First-principles data

In the lab, LaP (Fm-3m) at ambient pressure shows a volume of 27.34 Å³/atom (diffraction). At the rSCAN level, rock-salt LaP in Fm-3m (at 4 GPa) shows a volume of 26.6 Å^3/atom.